Calculated properties

We ran r2SCAN+SOC on La4Zn4Al3In in No. 6 (-0.75% [100] uniaxial strain) and found that its average DOS within approximately ±0.4 eV of the Fermi level is 0.524 states/eV per atom.
We ran r2SCAN on Cu2Al3 in No. 164 and found that its average DOS within approximately ±0.2 eV of the Fermi level is 0.216 states/eV per atom.
When Ta3TiMn8In4 in No. 221 is calculated with r2SCAN (remark: doubtful), the average DOS within approximately ±0.4 eV of the Fermi level is 0.611 states/eV per atom, the near-EF spin polarization is -22.42 % and the highest spin magnetic moment among all atomic sites is 3.494 μ_B.
When W4SeTe7 in Pm (+0.8% uniaxial strain along [100]) is calculated with r2SCAN+rVV10, the unit-cell edge length a is 6.133 Å, the b is 3.508 Å, the c is 14.14 Å, the D_calc is 9.320 g/cm³, the mean nearest-neighbor separation is 2.681 Å and the shortest Te–neighbor distance in the first coordination shell is 2.719 Å.
We ran WC on NiAs-type BaO ((11-20)-plane biaxial strain: -2.4%) and found that its computed band gap is 2.30 eV. As measured, unstrained BaO (Fm-3m) has a band gap of 3.95 eV.
We ran r2SCAN on ordered Ta8Al0.5Ga0.5 in No. 12 (7.5 GPa) and found that its average DOS within approximately ±0.4 eV of the Fermi level is 0.887 states/eV per atom.
We ran r2SCAN on MgAg2GeSe4 in No. 5 and found that its strong-absorption edge at α = 10 × 10⁴ cm⁻¹ is 1.937 eV, its reflectance (589 nm) is 31.50 %, its real part of the complex refractive index at 589 nm is 3.196, its 589 nm extinction coefficient is 1.028, its real part of the complex refractive index at 193 nm is 2.405 and its 193 nm extinction coefficient is 1.787.
When Zr3PdSi3 in C2/m is calculated with PBEsol+DMFT, the largest persistent d-electron local moment in the paramagnet is 0.002 μ_B, the max. d-shell μ_inst is 0.782 μ_B and the quasiparticle mass enhancement is 1.003.
We ran HSE06 on Al3N2As in Cmc21 (+2.25% biaxial strain in the (001) plane) and found that its computed band gap is 2.44 eV.
When eta-AuSn4 in Ccce (+3% shear strain between [010] and [001]) is calculated with vdW-DF3-opt1, the average DOS within approximately ±0.2 eV of the Fermi level is 0.451 states/eV per atom.
We ran r2SCAN on antiperovskite Ba3SnO in Pm-3m and found that its atomic volume is 32.6 Å^3/atom. Experimentally, Ba3SnO (Pm-3m) has a volume of 32.34 Å³/atom (diffraction).
When KInP2S7 in No. 5 is calculated with evGW@r2SCAN, the computed min. direct gap is 4.146 eV.